First-principles data

1. ZrNi4Sn (F-43m): DFT (r2SCAN) crystal density 9.11 g/cm³, E_compound − E_competing phases 29 meV atom⁻¹, cohesive energy Ec 4.95 eV atom⁻¹, Fermi-level density of states 0.83 per eV per atom
2. KAg2MoF6 (Fm-3m): r2SCAN+U heat of formation -2.00 eV atom⁻¹
3. La2CuScO6 (P21/c): DFT (r2SCAN) crystal density 6.41 g/cm³, E_compound − E_competing phases 48 meV atom⁻¹, cohesive energy Ec 6.28 eV atom⁻¹
4. BaZn5P4 (R3m): r2SCAN+rVV10 atomic volume 19.9 A^3/atom
5. LiTaS3 (C2/m), NM calculation: DFT (r2SCAN) calculated direct band gap 0.24 eV
6. Mn4PbSb3 (Cmcm): DFT (r2SCAN) magnetization M 1.84 μB per atom
7. BaZnGe (P4/nmm): DFT (r2SCAN) heat of formation -0.54 eV atom⁻¹
8. Cs2Pt (Pnma): DFT (PBE) magnetization M 0.00 μB per atom
9. HgMnO3 (R-3c): a test of r2SCAN+U's magnetic order (no splitting calculated) HSE06-calculated average altermagnetic (AM) splitting of opposite-spin bands 0.000 eV
10. Li3Hf4As5 (P-3m1): DFT (r2SCAN) crystal density 8.81 g/cm³, E_compound − E_competing phases 91 meV atom⁻¹, cohesive energy Ec 4.66 eV atom⁻¹, Fermi-level density of states 0.26 per eV per atom
11. anti-K2NiF4-type Ca4Sb2O: r2SCAN+rVV10 static dielectric constant ε0 in the Fröhlich polaron model 21.9, mode-averaged longitudinal polar-optical phonon energy 28 meV
12. Mg2Sc3SbO9 (P3c1): DFT (r2SCAN) atomic volume 11.3 A^3/atom
13. Os2ReO6 (P42/mnm): DFT (r2SCAN) magnetization M 0.00 μB per atom
14. LaIn2 (Imma): DFT (r2SCAN) magnetization M 0.13 μB per atom
15. AgAlSiS4 (I-4): DFT (r2SCAN) magnetization M 0.00 μB per atom
16. FeO(OH) (P213): DFT (r2SCAN) maximum magnetic moment on an individual atom 3.80 Bohr magnetons, saturation magnetic polarisation Js 0.00 T, lowest energy among non-FM spin configurations, referenced to FM -239 meV per magnetic atom; vs experiment: FeO(OH) (Pnma): ordered moment = 3.8 μB (powder, for Fe, quoted from Bocquet and Kennedy); FeO(OH) (goethite, Pnma): saturation magnetisation = 0.0025 T (weak parasitic ferromagnetism, approximate)
17. Mg6O6S (P2): r2SCAN+rVV10 magnetization M 0.00 μB per atom
18. TlAuF4 (I4/mcm): DFT (r2SCAN) crystal density 7.16 g/cm³, E_compound − E_competing phases 41 meV atom⁻¹, cohesive energy Ec 3.06 eV atom⁻¹
19. K2CdGeO4 (I-4): DFT (r2SCAN) crystal density 4.10 g/cm³, E_compound − E_competing phases 1 meV atom⁻¹, cohesive energy Ec 4.01 eV atom⁻¹
20. Li5CaMgBi3 (Cm): hybrid DFT (HSE06) magnetization M 0.00 μB per atom
21. TlInGe2Se6 (P1): r2SCAN+rVV10 atomic volume 28.0 A^3/atom
22. RbAgSe (P4/nmm): r2SCAN+rVV10 magnetization M 0.00 μB per atom
23. Ca2BiO2(AsO4) (Cmc21): DFT (PBE) atomic volume 15.3 A^3/atom; vs experiment: volume = 14.75 Å³/atom (diffraction)
24. Na5Cu3Au2O10 (C2/m): hybrid DFT (HSE06) calculated direct band gap 2.53 eV
25. ordered Ba0.5Sr0.5HgO2 (R-3m): HSEsol atomic volume 21.3 A^3/atom
26. Li5SeS2 (P3m1): DFT (r2SCAN) heat of formation -1.34 eV atom⁻¹
27. CaAcV2O6 (Imm2): DFT (r2SCAN) heat of formation -3.15 eV atom⁻¹
28. CsTaN2 (I-42d): DFT (r2SCAN) crystal density 6.66 g/cm³, E_compound − E_competing phases -251 meV atom⁻¹, cohesive energy Ec 5.68 eV atom⁻¹
29. Ca3UO6 (R-3): TASK calculated TASK lowest direct band gap minus fundamental band gap 0.00 eV
30. Sc2GaAl (Cmcm): DFT (r2SCAN) (remark: the magnetic order is undecided) magnetization M 0.10 μB per atom
31. BaNiO2 (I212121): r2SCAN+U calculated bandgap energy 0.65 eV
32. LiAuO2 (Pmna): DFT (PBE) magnetization M 0.00 μB per atom